[PBE] Ta-Cu-Al compound Ta2CuAl (Pmmm, orthorhombic): B_0 = 169 GPa
[MACE-MPA-0 (machine-learned potential)] Li3GaIn2O6 (lithium gallium indium oxide) (C2/m, monoclinic): B_0 = 94 GPa
[SevenNet-l3i5 (machine-learned potential)] SrMgScCd (P4mm): B_0 = 35 GPa
[GFN1-xTB (tight binding)] zinc-blende gallium phosphide (F-43m, cubic): B_0 = 69 GPa [lab value: bulk modulus 91.43 GPa]
[MACE-MPA-0+D3(BJ) (machine-learned potential)] ZnSc2O4 spinel: B_0 = 169 GPa
[r2SCAN] K2NaSbS4 (I-42m): B_0 = 20 GPa
[PET-OMat-S (machine-learned potential)] tungsten diphosphide (P-6m2, hexagonal): B_0 = 114 GPa [lab value: WP2 (Cmc21): bulk modulus 234 GPa (equation-of-state fit to compression data)]
[PBE] MgCdZnO3 (magnesium cadmium zinc oxide) (P3m1, trigonal): B_0 = 144 GPa
[PET-OMat-S (machine-learned potential)] TiPtSi2 (Pmc21): B_0 = 137 GPa
[LDA] W3AlC2 (tungsten aluminum carbide) (P63/mmc, hexagonal): B_0 = 261 GPa
[PET-MAD-S 1.6+D3(BJ) (machine-learned potential)] In5P3As2 (R3m): B_0 = 63 GPa
[SevenNet-0 (machine-learned potential)] B2NP (R3m): B_0 = 249 GPa
[PBEsol] Ga2Al2GeO8 (C2/m): B_0 = 169 GPa
[SevenNet-l3i5+D3(BJ) (machine-learned potential)] PdCdO3 (Cc): B_0 = 92 GPa
[PBEsol] ordered Ga0.8Al0.2As (I-4, tetragonal): B_0 = 71 GPa
[PET-OMat-S (machine-learned potential)] Pt3IrSi4 (Cm): B_0 = 189 GPa